When Ir3NiPt2Cu3 (space group P31m, trigonal) is calculated with GGA-PBEsol, the net spin moment is 0.07 μ_B/atom.

We ran GGA-PBE on CoSbO4 (space group I-4m2, tetragonal) (remark: doubtful) and found that its net spin moment is 0.17 μ_B/atom.

We ran r²SCAN on Nd2CuO4 (space group I4/mmm, tetragonal) and found that its net spin moment is 0.82 μ_B/atom.

We ran LDA on a (001) thin film of Co (about 10 Å thick, with Pt for the outermost Co) (remark: doubtful) and found that its net spin moment is 1.23 μ_B/atom.

We ran r²SCAN on hexagonal Gd2O3(0001) surface (5.8 Å film) and found that its net spin moment is 2.80 μ_B/atom.

When L12 FeNi3(111) surface (6.0 Å film) is calculated with GGA-PBEsol, the net spin moment is 1.24 μ_B/atom.

When Heusler Ni2MnSn (space group Fm-3m, cubic) is calculated with GGA-PBE, the net spin moment is 1.01 μ_B/atom. Measurements on it find a net moment of 1.01 μB/atom.

When CrGeTe2(10-10) surface (space group P-3m1, trigonal) (14.4 Å film) is calculated with GGA-PBE, the net spin moment is 1.00 μ_B/atom.

We ran LDA on a sheet of Ce2TeI2 (space group R-3m) (1 layer) and found that its net spin moment is 0.63 μ_B/atom.

When D019 MoCo3(0001) surface (space group P6_3/mmc, hexagonal) (4.1 Å film) is calculated with GGA-PBE, the net spin moment is 0.55 μ_B/atom.

We ran LDA on VTiO4 (space group Cmmm, orthorhombic) and found that its net spin moment is 0.17 μ_B/atom.

We ran GGA-PBEsol on rocksalt EuO(110) surface (7.0 Å film) and found that its net spin moment is 3.50 μ_B/atom.